Simulation summary

At the rMS-RPBEl level, GeRu₂SiY in I4mm, #107 ((001) biaxial strain, ε = +3%) (remark: doubtful: the average over energy may be far from the value at the Fermi level itself, and can even change the other way) shows a density of states within about 0.2 eV of the Fermi level of 0.457 states/eV per atom. At the PBEsol level, Ba2Ge3Sn in Pmm2 shows a lowest optical phonon at the zone centre (negative if imaginary) of -28.78 cm⁻¹. At the HSE06 level, Al₂HfV in P4/mmm, #123 shows an elastic Debye temperature of 431.8 K. According to r2SCAN, NV₃ in P6₃22, #182 (at the lattice parameters of W₃N) has a mean distance to the nearest neighbour of 2.021 Å and a mean distance from the V site to its 2 nearest neighbours of 2.021 Å. At the PBEsol level, BaCu₂Si₂Sr in P3̄m1, #164 (at the lattice parameters of BaCaCu₂Si₂) shows a resistivity times mean free path, ρλ (along c) of 39.01 10⁻¹⁶ Ω m². At the r2SCAN level, CO₈Si₃ in P1, #1 shows a volume of 14.0 Å³ per atom. According to r2SCAN+D3(BJ), 1T-Te₂V ((0001) biaxial strain, ε = -3%) (remark: without LO-TO splitting) has a highest zone-center phonon frequency of 280 cm⁻¹. At the PBEsol level, Al₅Ir₄Rh in P4/mmm, #123 shows a calculated band gap of 0.00 eV. At the HSE03 level, spinel CdIn₂O₄ (biaxially strained by +2% in the (110) plane, cell otherwise fixed) shows a calculated smallest direct gap of 2.158 eV. Measurements on HfPd2 (I4/mmm) find a = 3.399, c = 8.658 Å (MoSi2 type). At the r2SCAN level, MoSi2-type HfPd₂ shows a density of 12.87 g/cm³, a mean distance to the nearest neighbour of 2.788 Å, a lattice constant a of 3.404 Å, a lattice constant c of 8.717 Å and a mean distance from the Hf site to its 12 nearest neighbours of 2.918 Å. At the SevenNet-0+D3(BJ) (machine-learned potential) level, Cl₂F₄SrZn₂ in Cm, #8 shows a volume of 17.2 Å³ per atom. According to PBEsol, MgO₂Zn in P3m1, #156 ((0001) biaxial strain, ε = -1%) has a volume of 11.7 Å³ per atom. Experimentally, WSCl4 (P-1) has a = 6.092 Å (single crystal, single-crystal X-ray diffraction, on the paper's own axes). Experimentally, WSCl4 (P-1) at ambient pressure has a density of 3.76 g/cm³ (single crystal, X-ray density, X-ray diffraction). According to r2SCAN+D3(BJ), WSCl4 in P-1 (at 0.5 GPa) has a lattice constant a of 5.988 Å, a lattice constant b of 6.821 Å, a lattice constant c of 8.100 Å, a density of 3.973 g/cm³, a mean distance to the nearest neighbour of 2.227 Å and a shortest distance from S to its first shell of neighbours of 2.082 Å. According to PBEsol+DMFT, CuKO₂ in Cmcm, #63 has a largest lasting moment of a d shell in the paramagnet of 0.000 μB and a largest instantaneous moment of a d shell of 0.826 μB. At the r2SCAN+D3(BJ) level, In₂Mg₂S₃Te₂ in P3̄m1, #164 shows a mean electron effective mass of 0.32 electron masses. At the HSE06 level, SnSi5 in P3m1 shows a calculated band gap of 0.59 eV. At the LDA level, AlGa₇S₈ in P3m1, #156 (remark: doubtful: it includes the strain energy of another functional's geometry) shows a formation energy of -0.76 eV per atom. At the PBEsol level, Hf2Cr3Mn in R-3m shows a formation energy of -0.16 eV per atom. According to HSE06, Be₂SSe₂Te₃Zn₄ in Cm, #8 has a volume of 23.2 Å³ per atom. According to LDA, C₃VZr₂ in I4/mmm, #139 has a density of states within about 0.2 eV of the Fermi level of 0.390 states/eV per atom. At the r2SCAN+rVV10 level, S₂Te₂WZr in P3m1, #156 (at the lattice parameters of TiWS₂Te₂) shows a density of states within about 0.2 eV of the Fermi level of 0.443 states/eV per atom. According to r2SCAN+SOC, Zr4PdZn in P4/mmm has a volume of 20.1 Å³ per atom. According to TASK, RbC2N2Br in C2/m has a mean electron effective mass of 1.93 electron masses. According to WC, GeHfO₄ in Cmmm, #65 ((001) biaxial strain, ε = +2%) has an energy relative to the unstrained cell of 10.14 meV/atom and a mean in-plane stress, positive in tension of 7.005 GPa. At the PBEsol level, CaAuAg in Imma shows a bulk modulus of 80 GPa. According to r2SCAN, BaGa3In in I4mm has a density of 6.248 g/cm³, a mean distance to the nearest neighbour of 2.863 Å, a lattice constant a of 4.723 Å, a lattice constant c of 10.99 Å and a mean distance from the In site to its 5 nearest neighbours of 2.786 Å. According to HISS, In3GaAsPSb2 in Cm (-0.5% biaxial strain in the (001) plane) has a volume of 28.6 Å³ per atom. According to r2SCAN, CoCuEuP₂ in I4̄m2, #119 has a density of states within about 0.2 eV of the Fermi level of 0.777 states/eV per atom, a spin polarisation near the Fermi level of 2.74 %, a shear modulus (Hill average) of 51.61 GPa, a Young's modulus (Hill average) of 126.2 GPa, an elastic constant C11 of 207.3 GPa and an elastic constant C12 of 48.33 GPa. According to r2SCAN, HfRuTe in F4̄3m, #216 has a mean electron effective mass of 0.17 electron masses. According to PET-MAD-S 1.6 (machine-learned potential), Zn4S2SeTe in I-42m has an elastic constant C44 of 40.84 GPa, a Poisson's ratio (Hill average) of 0.292, a longitudinal speed of sound in a polycrystal of 4.569 km/s, a transverse speed of sound in a polycrystal of 2.475 km/s and an elastic Debye temperature of 291.4 K. According to HSE06, LaOsSi₃ in I4mm, #107 has a volume of 18.1 Å³ per atom. At the GW (G₀W₀@r2SCAN) level, Al₃InP₂Sb₂ in Cm, #8 ((001) biaxial strain, ε = +2%) shows a calculated band gap of 1.71 eV.